Calculated properties

MoTaB in Cmcm, orthorhombic / PBEsol / calculated band gap 0.00 eV
NiTe5 in Cmmm, orthorhombic / LDA / V/N 27.2 A^3/atom
Ni5Fe3 in R-3m, rhombohedral, -1.6% biaxial strain in the (0001) plane / PBEsol / unit cell dimension a 2.428 Å / cell parameter along the c axis 48.96 Å / mass per unit volume 9.186 g/cm³ / mean nearest-neighbour distance 2.428 Å / min. Ni–1NN distance 2.428 Å / longest Ni–X distance (X = first-shell neighbor) 2.488 Å
ordered Hg0.5Cd0.5S0.5Te0.5 in R3m, rhombohedral, -1% biaxial strain in the (0001) plane / M08-SO / calculated band gap 1.53 eV
SnAlTi4C2 in P-6m2, hexagonal, on the lattice of Ti4AlGeC2 / r2SCAN / DOS near EF (about ±0.2 eV) 0.317 states/eV per atom
Sr2LaNbO6 in C2/m / DD-r2SCANH / calculated band gap 5.43 eV
CuSr2SeO6 in I4/m, tetragonal / r2SCAN / ΔHf -1.84 eV/atom
Cu4Pt3 in R3m, rhombohedral, at 6 GPa / r2SCAN / unit cell dimension a 2.676 Å / cell parameter along the c axis 44.23 Å / mass per unit volume 15.25 g/cm³ / mean nearest-neighbour distance 2.553 Å / min. Cu–1NN distance 2.472 Å / longest Cu–X distance (X = first-shell neighbor) 2.676 Å
NiCoRu6 in Pm-3, cubic / PBEsol / DOS near EF (about ±0.2 eV) 1.303 states/eV per atom / near-EF spin polarization 7.75 % / max. atomic spin moment ms 0.853 μ_B
RhCa2 in I4/mcm, tetragonal / PBEsol / K0 48 GPa
AlIrO4 in Pmmn, orthorhombic / r2SCAN / mass per unit volume 7.998 g/cm³ / mean nearest-neighbour distance 1.895 Å / unit cell dimension a 6.265 Å / lattice parameter b 6.278 Å / cell parameter along the c axis 5.980 Å
RhSnTe in P21/c, -3% biaxial strain in the (010) plane / HSE06 / longest Te–X distance (X = first-shell neighbor) 2.875 Å / strain perpendicular to the (010) plane 1.828 %
Mn4GaGe3 in R3 / MACE-MPA-0 (machine-learned potential) / K0 111 GPa
MoTa5 in P-3m1, trigonal / EAM (force field) / V/N 17.5 A^3/atom
MnGaAl2 in I4/mmm / HSE12s / magnetic moment per atom 0.99 μB per atom
Pb2SbTe2Se in Pm / HSE06 / calculated band gap 0.00 eV
CrRb3H6 in Fm-3m, cubic / LDA / CBM effective mass 0.64 mₑ
Pt2CoIrSc4 in R-3m, rhombohedral / MACE-MPA-0 (machine-learned potential) (remark: without LO-TO splitting) / ω_max(Γ) 249 cm-1
ZrTiPt2Pd4 in P4/mmm / PBEsol / ΔHf -0.84 eV/atom
θ-TaN in P-6m2, hexagonal, +6.75% shear strain between [1-100] and [11-20] / optB88-vdW / DOS near EF (about ±0.2 eV) 0.036 states/eV per atom
FePdSe4 in P21/c / PBEsol / K0 122 GPa
TiMoNiRu5 in Pmm2 / r2SCAN / ΔHf -0.10 eV/atom
ordered Zr0.5Ti0.5PdSi in R3m, rhombohedral, +2.4% biaxial strain in the (11-20) plane / r2SCAN+rVV10 / direction-averaged hole mass mh (harmonic mean) 0.667 mₑ / ΔE vs. the undeformed cell 15.84 meV atom⁻¹ / average in-plane normal stress (+ tensile, − compressive) 5.834 GPa
CuAg2Ta in P4/mmm, tetragonal / PET-OMat-S (machine-learned potential) (remark: without LO-TO splitting) / ω_max(Γ) 186 cm-1
InGeP in R3m, rhombohedral / LDA / K0 46 GPa
Au3V in P63/mmc, hexagonal / SevenNet-0 (machine-learned potential) / ΔHf 0.02 eV/atom
chalcopyrite SnZnAs2 in I-42d, tetragonal / HSE06 / V/N 25.5 A^3/atom; vs experiment: volume = 25.04 Å³/atom (diffraction)
In2AlGa3Se6 in P-1, P-1 order with 40% unlike pairs / LDA (remark: doubtful: it includes the strain energy of another functional's geometry) / relative energy vs. Cm ordering 0.592 meV atom⁻¹
NbCrF6 in P4/mmm, tetragonal, no spin / LDA / DOS near EF (about ±0.2 eV) 1.245 states/eV per atom
hexagonal WO3 in P6/mmm, hexagonal, +1% biaxial strain in the (11-20) plane / LDA / ΔE vs. the undeformed cell 4.893 meV atom⁻¹ / average in-plane normal stress (+ tensile, − compressive) 5.244 GPa
Fe6TiGe6 in Immm, orthorhombic / PBEsol / V/N 12.9 A^3/atom; vs experiment: Fe6TiGe6 (P6/mmm): volume = 13.37 Å³/atom (diffraction)
ordered Ga0.75Al0.25P0.75As0.25 in Pmm2, orthorhombic / PBEsol / ΔHf -0.41 eV/atom